galena (PbS) (space group Fm-3m), -1.5% uniaxial strain parallel to [001]; DFT (PBE) (remark: without LO-TO splitting); highest zone-center phonon: 86 cm-1 [measured: unstrained PbS (Fm-3m): highest zone-centre phonon = 65.04 cm⁻¹ (300 K, zone-centre TO phonon)]
Ce3ZrO8 (space group C2/m), under 10 GPa; SevenNet-l3i5 (machine-learned potential) (remark: without LO-TO splitting); highest zone-center phonon: 599 cm-1
HfO2 (space group P42/nmc), +2% uniaxial strain along [001], other dimensions held; PET-OMat-S (machine-learned potential) (remark: without LO-TO splitting); highest zone-center phonon: 656 cm-1 [measured: unstrained HfO2 (P21/c): highest zone-centre phonon = 773 cm⁻¹ (Raman scattering)]
HfN (space group P63/mmc); DFT (PBE) (remark: without LO-TO splitting); highest zone-center phonon: 631 cm-1